Computed values

[MS2] D022 TaAl₃: electronic density of states near the Fermi level (within about 0.4 eV) = 0.189 states/eV per atom
[HSE06] Co4Ni2Cu [P3m1] (remark: doubtful: it includes the strain energy of another functional's geometry): ΔHf = 0.01 eV per atom
[LDA+U] zinc-blende HgSe [F-43m], Co substituting for Hg, 12.5% Co: calculated energy separation between the highest filled and lowest empty states = 0.000 eV
[PBEsol] SnGe2C2Si7 [Cm]: volume per atom = 17.4 A^3/atom
[HSE06] Hf₃Pt₂NiAl₃ [P-62m]: elastic stiffness coefficient c33 = 240.9 GPa, elastic stiffness coefficient c44 = 117.2 GPa, Voigt-Reuss-Hill Poisson ratio ν_VRH = 0.268, longitudinal sound velocity vl (polycrystalline) = 4.997 km/s, transverse sound velocity vt of the polycrystalline aggregate = 2.815 km/s, Debye temperature from elastic wave velocities = 364.1 K
[HSE12] Hf₂In₅, (100) slab, thickness ≈ 10 Å: workfunction = 3.84 eV
[HSE06] Cu₂FeSnS₄ [P-42m], neutral vacant Fe site, calculated in a cell of 32 atoms: M_tot per cell = 5.537 Bohr magnetons, largest single-site spin moment (m_max) = 3.795 Bohr magnetons
[r2SCAN+D3(BJ)] VSn2PtS8 [Cm]: ΔHf = -0.65 eV per atom
[r2SCAN] RbNiC2N2Br [I4/mmm]: lattice parameter a = 7.068 Å, unit-cell edge length c = 11.51 Å
[r2SCAN+SOC] PtSnNb₂S₈, neutral antisite Pt on the Nb sublattice (site 2 of 2) in a sheet, 36-atom host supercell, chemical potentials taken from the elemental phases (remark: doubtful: it includes the strain energy of another functional's geometry): defect formation enthalpy ΔHf = 2.43 eV
[PBEsol] BaNiGe [Pnma]: volume per atom = 24.1 A^3/atom; vs experimental value: volume = 25.03 Å³/atom (293 K, diffraction)
[DD-r2SCANH] β-SeO₂, Fe at the Se position (site 1 of 2), 6.25% Fe doping: calculated widest gap in the density of states around EF = 3.557 eV, calculated energy separation between the highest filled and lowest empty states = 3.557 eV, M_tot per cell = 4 Bohr magnetons, largest single-site spin moment (m_max) = 3.434 Bohr magnetons
[HSE06] MnCo₂CuN [P2/m], Cd at the Cu position, substituted fraction x = 1/6: ΔE_sub = 0.32 eV
[rVV10] 1T-TiS₂, Cd at the Ti position, substituted fraction x = 1/9: electronic density of states near the Fermi level (within about 0.4 eV) = 0.309 states/eV per atom
[r2SCAN+SOC] Sc3Se2S [Immm], (100) surface, 5.6 Å film: workfunction = 2.94 eV
[vdW-DF2] ordered W₀.₅Mo₀.₅S₂ [R3m], Al at the Mo position (site 2 of 2), 16.7% Al doping (remark: doubtful): M_tot per cell = 0.219 Bohr magnetons, largest single-site spin moment (m_max) = 0.072 Bohr magnetons
[PBEsol] In₃AsS₂ (0 1 0) [Immm], 11.1 Å thick film: workfunction = 3.99 eV
[r2SCAN+SOC] IrPtGe₂ (0 0 1) [P2₁/m], 18.6 Å thick film: workfunction = 4.63 eV
[HSE06+D3(BJ)] Ni₃GaTe₂ [P6₃/mmc], nanosheet, N = 4 layers: electronic density of states near the Fermi level (within about 0.2 eV) = 0.417 states/eV per atom
[MACE-MPA-0 (machine-learned potential)] SrRuNiSi₂ [I-4m2]: K0 = 70 GPa
[optB88-vdW] In₂ZrSe₃ [P2₁/m], S at the Se position (3-fold site), substituted fraction x = 1/12: ΔE_sub = -0.57 eV
[PBEsol+DMFT] TaFeGe (11-20) [P6₃mc], 6.1 Å thick film: largest screened d-shell local moment in the paramagnetic phase = 2.008 Bohr magnetons, instantaneous d-shell moment (maximum over sites) = 2.441 Bohr magnetons
[HSE06] ordered Mg₀.₂Hg₀.₈Se (1 0 0) [I-4m2], 4.3 Å thick film: calculated lowest direct bandgap = 2.061 eV
[rVV10] Sc₃NiAu₂ [P-3m1], Pt at the Au position (site 3 of 3), 25% Pt doping: electronic density of states near the Fermi level (within about 0.4 eV) = 0.807 states/eV per atom